DFT results

PBE run on NbTi₃Si₂Ge₂ (Pm), substitutional Ga impurity at the Si site (Ga_Si) (site 1 of 2), substitution level 1/8 finished: lattice parameter along the a axis = 4.567 Å, length of lattice vector b = 3.640 Å, cell length c = 7.602 Å, mean dopant–neighbour distance over the 12 closest atoms = 2.848 Å, volumetric strain based on volume per atom = 0.264 %
PBEsol run on ordered ScGa₀.₅Al₀.₅O₃ (R3) finished: lattice parameter along the a axis = 5.123 Å, cell length c = 13.47 Å
r2SCAN run on zirconium tin sulfide ZrSnS₄ (Imma) finished: lattice parameter along the a axis = 7.340 Å, length of lattice vector b = 7.382 Å, cell length c = 10.59 Å
r2SCAN run on ordered In₀.₅Ga₀.₅P₀.₂₅Sb₀.₇₅ (Cm) finished: lattice parameter along the a axis = 14.48 Å, length of lattice vector b = 4.370 Å, cell length c = 7.564 Å, ρ = 5.390 g/cm³, nearest-neighbor distance averaged over all atoms = 2.562 Å, mean separation ⟨d⟩ between phosphorus and its 4 closest neighbors = 2.551 Å
PBE run on WMo (Cmmm) finished: lattice parameter along the a axis = 3.175 Å, length of lattice vector b = 4.501 Å, cell length c = 4.476 Å, ρ = 14.53 g/cm³, nearest-neighbor distance averaged over all atoms = 2.744 Å, minimum interatomic distance = 2.744 Å
r2SCAN run on CaSiGe (R3m), substitutional Sb impurity at the Ge site (Sb_Ge), x_Sb = 6.25% finished: lattice parameter along the a axis = 3.909 Å, cell length c = 15.87 Å, mean dopant–neighbour distance over the 3 closest atoms = 2.633 Å, volumetric strain based on volume per atom = 0.801 %
PBEsol run on GaSe, sheet finished: lattice parameter along the a axis = 3.752 Å, thickness between the outermost atoms = 4.809 Å
PBEsol run on anatase TiO₂ (I4₁/amd), substitutional Ta impurity at the Ti site (Ta_Ti), substitution level 1/10 finished: lattice parameter along the a axis = 3.804 Å, cell length c = 9.543 Å, mean dopant–neighbour distance over the 6 closest atoms = 1.975 Å, volumetric strain based on volume per atom = 1.403 %
PBE+D3(BJ) run on CdCl2-type NiCl₂ (R3̄m) finished: lattice parameter along the a axis = 3.454 Å, cell length c = 17.17 Å, ρ = 3.640 g/cm³, nearest-neighbor distance averaged over all atoms = 2.385 Å, average layer-to-layer distance = 5.724 Å; vs experiment: a = 3.483, c = 17.4 Å (diffraction), density = 3.55 g/cm³ (hexagonal, 298 K)
PBEsol run on HfSnO4 (Cmmm), F substituting for O (next to 2 Hf and 1 Sn), under +3% of biaxial strain in the (001) plane ({001} on the underlying tetragonal axes), 6.25% F finished: lattice parameter along the a axis = 6.977 Å, length of lattice vector b = 7.029 Å, cell length c = 3.191 Å, mean dopant–neighbour distance over the 3 closest atoms = 2.242 Å, volumetric strain based on volume per atom = 1.351 %
LDA run on ordered Hf₀.₅Zr₀.₅O₂ (Pc) finished: lattice parameter along the a axis = 5.014 Å, length of lattice vector b = 4.998 Å, cell length c = 5.196 Å, ρ = 8.510 g/cm³, nearest-neighbor distance averaged over all atoms = 2.052 Å, lattice parameter β (conventional cell) = 90.16 deg
r2SCAN run on B1 AlN, substitutional Si impurity at the Al site (Si_Al), substitution level 1/27 finished: lattice parameter along the a axis = 4.043 Å, mean dopant–neighbour distance over the 6 closest atoms = 2.037 Å, volumetric strain based on volume per atom = 0.704 %
PBEsol run on intermetallic Na₃Sn (I4/mmm), substitutional In impurity at the Sn site (In_Sn), substitution level 1/8 finished: lattice parameter along the a axis = 4.822 Å, cell length c = 9.482 Å, mean dopant–neighbour distance over the 12 closest atoms = 3.429 Å, volumetric strain based on volume per atom = 0.577 %
PBEsol run on potassium lithium telluride KLiTe (P4/nmm), ε_biaxial = +1.5%, strain plane (001) finished: lattice parameter along the a axis = 4.849 Å, cell length c = 7.550 Å; vs experiment: unstrained KLiTe (P4/nmm): a = 4.839 Å (Guinier X-ray powder diffraction)
PBEsol run on intermetallic PdAuSn₈ (C2), substitutional Bi impurity at the Sn site (Bi_Sn) (site 2 of 2), substitution level 1/24 finished: lattice parameter along the a axis = 6.539 Å, length of lattice vector b = 11.51 Å, cell length c = 6.477 Å, mean dopant–neighbour distance over the 4 closest atoms = 3.017 Å, volumetric strain based on volume per atom = 0.629 %
r2SCAN run on indium gallium aluminum arsenide InGaAlAs₃ (Imm2), substitutional Se impurity at the As site (Se_As) (next to 2 Al and 2 In), x_Se = 16.7% finished: lattice parameter along the a axis = 4.122 Å, length of lattice vector b = 4.147 Å, cell length c = 17.76 Å, mean dopant–neighbour distance over the 4 closest atoms = 2.646 Å, volumetric strain based on volume per atom = 2.906 %
PBE run on intermetallic NiCu₃ (Pmmm) finished: lattice parameter along the a axis = 2.545 Å, length of lattice vector b = 3.572 Å, cell length c = 5.099 Å, ρ = 8.934 g/cm³, nearest-neighbor distance averaged over all atoms = 2.523 Å, minimum interatomic distance = 2.511 Å
PBE run on Cd2SeTe (R3m), I substituting for Se, 1 in 7 finished: lattice parameter along the a axis = 4.598 Å, cell length c = 22.33 Å, mean dopant–neighbour distance over the 4 closest atoms = 3.129 Å, volumetric strain based on volume per atom = 3.520 %
r2SCAN run on MgScSe₂I (I4̄m2), substitutional Zr impurity at the Sc site (Zr_Sc), substitution level 1/5 finished: lattice parameter along the a axis = 4.327 Å, cell length c = 15.94 Å, mean dopant–neighbour distance over the 4 closest atoms = 2.605 Å, volumetric strain based on volume per atom = 0.586 %
PBE run on intermetallic Al₃Zn (Pm3̄m), substitutional Ni impurity at the Al site (Ni_Al), substitution level 1/24 finished: lattice parameter along the a axis = 3.997 Å, mean dopant–neighbour distance over the 12 closest atoms = 2.748 Å, volumetric strain based on volume per atom = -2.049 %
PBE run on rock-salt HfC finished: lattice parameter along the a axis = 4.659 Å; vs experiment: a = 4.637 Å
PBE run on intermetallic NaHg (Cmcm), substitutional Cd impurity at the Na site (Cd_Na) (14-fold site), x_Cd = 6.25% finished: lattice parameter along the a axis = 7.113 Å, length of lattice vector b = 11.02 Å, cell length c = 5.348 Å, mean dopant–neighbour distance over the 14 closest atoms = 3.448 Å, volumetric strain based on volume per atom = -1.339 %
r²SCAN+D3(BJ) run on tantalum molybdenum sulfide TaMo₃S₈ (P6̄m2), substitutional P impurity at the S site (P_S) (site 1 of 4), substitution level 1/24 finished: lattice parameter along the a axis = 3.211 Å, cell length c = 24.54 Å, mean dopant–neighbour distance over the 3 closest atoms = 2.444 Å, volumetric strain based on volume per atom = 0.042 %
rev-vdW-DF2 run on WSeTe (P3̄m1) finished: lattice parameter along the a axis = 3.418 Å, cell length c = 13.62 Å, ρ = 9.410 g/cm³, nearest-neighbor distance averaged over all atoms = 2.616 Å, average layer-to-layer distance = 6.811 Å
PBEsol run on ordered Si₁.₅Ge₁.₅N₄ (Pm), substitutional Sb impurity at the Ge site (Sb_Ge) (site 1 of 3), substitution level 1/6 finished: lattice parameter along the a axis = 7.951 Å, length of lattice vector b = 3.032 Å, cell length c = 7.793 Å, mean dopant–neighbour distance over the 4 closest atoms = 2.045 Å, volumetric strain based on volume per atom = 2.077 %
PBE+D3(BJ) run on ordered Mo₀.₅W₀.₅S₂ (P6̄m2), substitutional Cr impurity at the Mo site (Cr_Mo), substitution level 1/4 (remark: doubtful) finished: lattice parameter along the a axis = 3.137 Å, cell length c = 12.07 Å, mean dopant–neighbour distance over the 6 closest atoms = 2.321 Å, volumetric strain based on volume per atom = -1.110 %
PBEsol run on gallium selenide Ga₂Se₃ (P6₁22) finished: lattice parameter along the a axis = 6.687 Å, cell length c = 19.15 Å, ρ = 5.057 g/cm³, nearest-neighbor distance averaged over all atoms = 2.402 Å, minimum interatomic distance = 2.369 Å
PBEsol run on Ti₂HfCN₂ (Imm2) finished: lattice parameter along the a axis = 3.080 Å, length of lattice vector b = 4.337 Å, cell length c = 9.247 Å, ρ = 8.448 g/cm³, nearest-neighbor distance averaged over all atoms = 2.134 Å, minimum interatomic distance = 2.109 Å
PBE run on ordered Mg₀.₅Zn₀.₅O (P4̄m2), substitutional In impurity at the Mg site (In_Mg), 12.5% In-doped, under +2% (001) epitaxial strain finished: lattice parameter along the a axis = 3.350 Å, cell length c = 4.516 Å, mean dopant–neighbour distance over the 4 closest atoms = 2.132 Å, volumetric strain based on volume per atom = 2.488 %
PBEsol run on ordered ZnS₀.₆Se₀.₄ (Cm), substitutional Br impurity at the S site (Br_S) (site 2 of 3), substitution level 1/9 finished: lattice parameter along the a axis = 6.770 Å, length of lattice vector b = 3.908 Å, cell length c = 16.13 Å, mean dopant–neighbour distance over the 4 closest atoms = 2.652 Å, volumetric strain based on volume per atom = 3.436 %
r2SCAN run on cubic LaTiO₃ (Pm3̄m) finished: lattice parameter along the a axis = 3.936 Å, ρ = 6.393 g/cm³, nearest-neighbor distance averaged over all atoms = 2.131 Å, mean separation ⟨d⟩ between titanium and its 6 closest neighbors = 1.968 Å; vs experiment: a = 3.92 Å (diffraction)
PBE run on BiSeI (Pnma), substitutional Pb impurity at the Bi site (Pb_Bi), substitution level 1/8 finished: lattice parameter along the a axis = 8.782 Å, length of lattice vector b = 4.240 Å, cell length c = 12.25 Å, mean dopant–neighbour distance over the 5 closest atoms = 3.053 Å, volumetric strain based on volume per atom = 0.592 %